{"formula": "GeSi8C", "sg": "No. 160", "case": "+1% biaxial strain in the (10-10) plane", "xc": "DFT-PBEsol", "calculated band gap [eV]": 0.00}
{"formula": "SrAg2GaSn", "sg": "No. 107", "case": "on the lattice of SrAg2GaGe", "xc": "HISS", "calculated band gap [eV]": 0.00}
{"formula": "SnPbTi2O6", "sg": "No. 107", "xc": "DFT-PBEsol", "calculated band gap [eV]": 1.11}
{"formula": "ordered Cd0.25Hg0.75O", "sg": "No. 6", "case": "-2% biaxial strain in the (010) plane", "xc": "DFT (LDA)", "calculated band gap [eV]": 0.46}
{"formula": "YGa2Si2", "sg": "P-3m1", "xc": "AM05", "calculated band gap [eV]": 0.00}
{"formula": "Ag2SbTe", "sg": "No. 187", "xc": "LDA (VWN)", "calculated band gap [eV]": 0.00}
{"formula": "SrAgSn", "sg": "P63/mmc", "case": "on the lattice of BaAgSn", "xc": "rev-vdW-DF2", "calculated band gap [eV]": 0.00}
{"formula": "CaMgAsI", "sg": "No. 166", "case": "on the lattice of CaMgSbI", "xc": "rVV10", "calculated band gap [eV]": 1.72}
{"formula": "Ba3STe2", "sg": "No. 164", "xc": "GW (G0W0 from LDA)", "calculated band gap [eV]": 2.52}
{"formula": "MnCr2Se4", "sg": "No. 2", "case": "-3% biaxial strain in the (001) plane, other dimensions held", "xc": "SCAN+rVV10", "calculated band gap [eV]": 0.48}
{"formula": "ordered Si0.5Ge0.25Sn0.25", "sg": "No. 8", "case": "-1.5% uniaxial strain along [010]", "xc": "HSE12s", "calculated band gap [eV]": 0.37}
{"formula": "In2SSe2", "sg": "I41md", "xc": "DFT-HSE06", "calculated band gap [eV]": 2.33}
{"formula": "Fe2GaV", "sg": "Fm-3m", "case": "-1.5% biaxial strain in the (001) plane", "xc": "r2SCAN+SOC", "calculated band gap [eV]": 0.00}
{"formula": "MgRuO4", "sg": "No. 30", "case": "+1.6% biaxial strain in the (001) plane", "xc": "r2SCAN-L", "calculated band gap [eV]": 0.00}
{"formula": "NiZnSi", "sg": "No. 47", "case": "on the lattice of NiZnGa", "xc": "AM05", "calculated band gap [eV]": 0.00}
{"formula": "Li3NbO4 (lithium orthoniobate)", "sg": "No. 139", "case": "-0.75% biaxial strain in the (110) plane", "xc": "DFT-r2SCAN", "calculated band gap [eV]": 1.62}
{"formula": "ScRuCoP2", "sg": "No. 119", "xc": "HISS+SOC", "calculated band gap [eV]": 0.00}
{"formula": "Ca4In", "sg": "I4/m", "xc": "DFT (LDA)", "calculated band gap [eV]": 0.00}
{"formula": "CoSn2 (cobalt distannide)", "sg": "No. 140", "case": "+2.4% uniaxial strain along [100], other dimensions held", "xc": "DFT-HSE06", "calculated band gap [eV]": 0.00}
{"formula": "IrGe", "sg": "P63/mmc", "case": "on the lattice of IrSn", "xc": "LAK", "calculated band gap [eV]": 0.00, "experiment": "unstrained IrGe (Pnma): band gap 0 eV (a metal, no gap)"}
{"formula": "SO2 (sulfur dioxide)", "sg": "No. 19", "case": "at 8 GPa", "xc": "B3LYP", "calculated band gap [eV]": 3.70}
{"formula": "LuC3O6H3", "sg": "No. 160", "xc": "DFT-HSE06", "calculated band gap [eV]": 5.81}
{"formula": "InGaAl2N4", "sg": "No. 12", "case": "at 5 GPa", "xc": "DFT-PBEsol", "calculated band gap [eV]": 2.17}
{"formula": "BeZnTe2", "sg": "No. 115", "xc": "DD-r2SCANH", "calculated band gap [eV]": 2.79}